bixbyite Y₂O₃ was studied in SCAN, where its mean atomic volume equals 14.9 Å³/atom. Measurements on it find a volume of 14.91 Å³/atom (diffraction).

Within revPBE, Li2ZnSnSe4 in Pc is found to have a mean atomic volume of 26.6 Å³/atom. In the lab, it shows a volume of 24.45 Å³/atom (296 K, diffraction).

BiO(IO3) in Pca21 was studied in PBEsol, where its mean atomic volume equals 14.6 Å³/atom. In experiments on it, the volume is 14.96 Å³/atom (296 K, diffraction).

tetragonal Li₂EuGeS₄ in No. 121 was studied in LDA, where its mean atomic volume equals 18.9 Å³/atom.

Within rev-vdW-DF2, CuAu-I-type MnPt is found to have a mean atomic volume of 14.3 Å³/atom. Experiment gives it a volume of 13.79 Å³/atom (diffraction).

monoclinic ErCl₃ in No. 12 was studied in r2SCAN+D4, where its mean atomic volume equals 29.9 Å³/atom.

orthorhombic Ba₃P₃O₁₀Cl in No. 29 was studied in vdW-DF2, where its mean atomic volume equals 17.7 Å³/atom. As measured, Ba3P3O10Cl (Pca21) has a volume of 16.64 Å³/atom (293 K, diffraction).

tetragonal FeTe was studied in PBE0, where its mean atomic volume equals 30.2 Å³/atom. Experimentally, FeTe (P63/mmc) has a volume of 17.67 Å³/atom (diffraction).